Within r²SCAN+U+rVV10, monoclinic CuPbK2Cl6 [P21/c] is found to have a volume of 26 A^3/atom.
orthorhombic Tl5CdLi6 [Immm] was studied in r²SCAN, where its volume equals 20 A^3/atom.
tetragonal Au4PdBa2Ge3 [P-4m2] was studied in r²SCAN, where its volume equals 23 A^3/atom.
In the lab, Fe3Ge2O8 (P21/c) shows a volume of 11.06 Å³/atom (diffraction). Within r²SCAN+U, Fe3Ge2O8 [P21/c] is found to have a volume of 11 A^3/atom.
rhombohedral HfSc3Tl3Se8 [R-3m] was studied in r²SCAN+rVV10, where its volume equals 27 A^3/atom.
monoclinic Ni4Ti2ZrAs4 [Pm] was studied in r²SCAN, where its volume equals 15 A^3/atom.
Within r²SCAN, tetragonal Rh5Sc2GeSi2 [P4/mbm] is found to have a volume of 15 A^3/atom.
Within r²SCAN, cubic IrCoTiSc [F-43m] is found to have a volume of 15 A^3/atom.
monoclinic Ni3LiCl8 [C2/m] was studied in r²SCAN+U+rVV10, where its volume equals 20 A^3/atom.
Within r²SCAN, TaNb5Mo4 [P4/mmm] is found to have a volume of 17 A^3/atom.
monoclinic HgAcCsS3 [P21/m] was studied in r²SCAN+rVV10, where its volume equals 34 A^3/atom.
Within r²SCAN, orthorhombic SnPt4Sb3 [Pmm2] is found to have a volume of 21 A^3/atom.
Sr3W2O9 [R-3c] was studied in r²SCAN, where its volume equals 13 A^3/atom.
Ag2CdGeTe3Se [Cm] was studied in r²SCAN+rVV10, where its volume equals 30 A^3/atom.
orthorhombic Zn4Au3Pd [Pmma] was studied in r²SCAN, where its volume equals 15 A^3/atom.
Within r²SCAN, orthorhombic Al4PdSr [Pmma] is found to have a volume of 20 A^3/atom.